DFT results

monoclinic AlB3N4 (C2/m) was studied in r²SCAN+D3(BJ), where its atomic volume equals 9.8 Å³/atom.
orthorhombic PdNiGe2 (Pmn2_1) (+4.5% uniaxial deformation along [001]) was studied in GGA-PBEsol, where its atomic volume equals 14.7 Å³/atom.
Experiment gives NiSi (Pnma) at ambient pressure a volume of 12.10 Å³/atom (diffraction). Within GGA-PBEsol, MnP-type NiSi (Pnma) (at 2.5 GPa) is found to have an atomic volume of 11.6 Å³/atom.
As measured, HfRh3 (Pm-3m) has a volume of 14.96 Å³/atom (diffraction). Within GGA-PBE, Cu3Au-type HfRh3 is found to have an atomic volume of 15.4 Å³/atom.
As measured, unstrained Nb3Au (Pm-3n) has a volume of 17.73 Å³/atom (diffraction). Nb3Au (Pm-3n) (-1% uniaxial strain along [111]) was studied in PET-OMAD-S (machine-learned potential), where its atomic volume equals 17.3 Å³/atom.
As measured, ZrSiO4 (I41/amd) at ambient pressure has a volume of 10.90 Å³/atom (diffraction). ZrSiO4 (Cmmm) (at 6 GPa) was studied in MACE-MPA-0 (machine-learned potential), where its atomic volume equals 10.3 Å³/atom.
Within SevenNet-l3i5 (machine-learned potential), tetragonal Ti2Ga2SnGe (P4mm) (-0.5% uniaxial deformation along [110]) is found to have an atomic volume of 17.9 Å³/atom.
tetragonal Pb2CuTlO5 (P4/mmm) was studied in GGA-PBE, where its atomic volume equals 14.4 Å³/atom.
Within MACE-MPA-0 (machine-learned potential), tetragonal Ag3Pd3Sb2 (I-4m2) is found to have an atomic volume of 18.1 Å³/atom.
AuCuSn2 (R3) (+1% biaxial strain in the (0001) plane) was studied in PET-OMAD-S (machine-learned potential), where its atomic volume equals 20.7 Å³/atom.
orthorhombic PtPd2 (Cmcm) was studied in EAM (force field), where its atomic volume equals 14.7 Å³/atom.
As measured, MnP4 (P-1) has a volume of 14.61 Å³/atom (diffraction). Within GGA-PBEsol, 2-MnP4 (P-1) is found to have an atomic volume of 14.2 Å³/atom.
Within LDA, hexagonal Sc2InGaS6 (P-6m2) is found to have an atomic volume of 21.3 Å³/atom.
CdMnPI (Cm) was studied in GGA-PBEsol, where its atomic volume equals 23.7 Å³/atom.
Within GGA-PBEsol, rhombohedral CdHgSSe (R3m) (ε_biax = -4.5% in the (0001) plane) is found to have an atomic volume of 25.5 Å³/atom.
Measurements on Pt2Si (I4/mmm) at ambient pressure find a volume of 15.49 Å³/atom (diffraction). Within r²SCAN, hexagonal Pt2Si (P-62m) (pressure: 5 GPa) is found to have an atomic volume of 14.2 Å³/atom.
trigonal Cd2HgSeTe2 (P3m1) was studied in PET-MAD-S 1.6 (machine-learned potential), where its atomic volume equals 33.3 Å³/atom.
When NdVO4 (I41/amd) is measured, the volume is 14.39 Å³/atom (diffraction). zircon-type NdVO4 was studied in PBE+U, where its atomic volume equals 15.0 Å³/atom.
Measurements on unstrained Nb2O5 (C2/c) find a volume of 11.91 Å³/atom (diffraction). Within GGA-PBE, orthorhombic Nb2O5 (Cmmm) (-0.8% uniaxial deformation along [100]) is found to have an atomic volume of 14.1 Å³/atom.
In the lab, unstrained SrTiO3 (Pm-3m) shows a volume of 11.91 Å³/atom (diffraction). cubic SrTiO3 (+0.8% uniaxial deformation along [111]) was studied in rigid-ion Morse (force field), where its atomic volume equals 12.1 Å³/atom.
Within PET-MAD-S 1.6 (machine-learned potential), rhombohedral Pb2SSe (R-3m) is found to have an atomic volume of 28.1 Å³/atom.
monoclinic TiMoCN (Cm) (ε_biax = -2.4% in the (001) plane) was studied in GGA-PBEsol, where its atomic volume equals 10.2 Å³/atom.
Within PET-OMat-S (machine-learned potential), hexagonal Na2NF (P-6m2) (pressure: 5 GPa) is found to have an atomic volume of 13.3 Å³/atom.
NbPtSe2Te2 (P2/m) was studied in optB88-vdW, where its atomic volume equals 26.9 Å³/atom.